(SF3)(BF4) (Pnma): calculated and measured properties

Volume
- expt.: 13.77 Å³/atom (diffraction)
- calculated, r2SCAN: 13.32 Å³/atom
- calculated, r²SCAN+rVV10: 12.31 Å³/atom
- calculated, rev-vdW-DF2: 13.22 Å³/atom
- calculated, optB86b-vdW: 12.89 Å³/atom
- calculated, HSE06+D3: 13.64 Å³/atom